Computed values

When InAlSb2 (P3m1) is calculated with DFT (r2SCAN), the hole mass (harmonic mean over directions) is 0.140 m_e.
When rock-salt scandium monoantimonide (Fm-3m, no. 225) (-1% (110) biaxial strain) is calculated with DFT (PBE), the density of states within about 0.2 eV of the Fermi level is 0.181 states/eV per atom, the mean Fermi velocity is 6.673 10⁵ m/s, the energy relative to the unstrained cell is 2.225 meV/atom and the mean in-plane stress, positive in tension is -1.275 GPa.
When vacancy-ordered double perovskite cesium hexabromostannate(IV) is calculated with HSE06@PBE, the computed band gap is 2.5 eV.
We ran PBE+D3(BJ) on zinc-blende ZnSe (F-43m, no. 216) and found that its volume is 23 Å³/atom. As measured, it has a volume of 22.55 Å³/atom (diffraction).
When InAlP2 (P-4m2) is calculated with DFT (PBEsol), the transverse speed of sound in a polycrystal is 3.196 km/s and the elastic Debye temperature is 374.5 K.
We ran optB88-vdW on rock-salt tin monoarsenide (pressure: 3 GPa) and found that its density of states within about 0.2 eV of the Fermi level is 0.335 states/eV per atom and its mean Fermi velocity is 14.22 10⁵ m/s.
We ran DFT (PBEsol) on Ti2CGe MAX phase (+3% (0001) biaxial strain) and found that its lattice constant a is 3.145 Å, its lattice constant c is 12.65 Å, its density is 5.529 g/cm³, its mean distance to the nearest neighbour is 2.284 Å, its shortest distance from C to its first shell of neighbours is 2.135 Å and its longest distance from C to its first shell of neighbours is 2.135 Å. In the lab, unstrained Ti2CGe (MAX phase, P63/mmc) shows a = 3.07, c = 12.93 Å. In the lab, unstrained Ti2CGe (P63/mmc) shows a density of 5.68 g/cm³ (theoretical density from lattice parameters).
We ran PET-MAD-S 1.6 (machine-learned potential) on WMo2 (I4/mmm, no. 139) (remark: without LO-TO splitting) and found that its highest zone-center phonon is 240 cm-1.
When full-Heusler LiIrGa2 is calculated with BLYP, the volume is 15 Å³/atom. Experimentally, it has a volume of 13.53 Å³/atom (diffraction).
We ran DFT (PBEsol) on HgZn2S3 (P3m1, no. 156) (remark: doubtful) and found that its mean electronic relative permittivity is 7.736 and its long-wavelength refractive index (mean over directions) is 2.781.
When alpha-Ta2C (P-3m1) (at 9 GPa) is calculated with MACE-MPA-0 (machine-learned potential), the volume is 13 Å³/atom. In the lab, Ta2C (P-3m1) at ambient pressure shows a volume of 13.77 Å³/atom (293 K, diffraction).
When rock-salt scandium(III) nitride (+0.75% (001) biaxial strain) is calculated with WC, the volume is 11 Å³/atom. Measurements on unstrained ScN (Fm-3m) find a volume of 10.94 Å³/atom (diffraction).